C6H2ClN3O6 (P21/c): calculated and measured properties

Volume: calculated: r2SCAN+rVV10 11.77 Å³/atom | expt.: 12.88 Å³/atom (diffraction)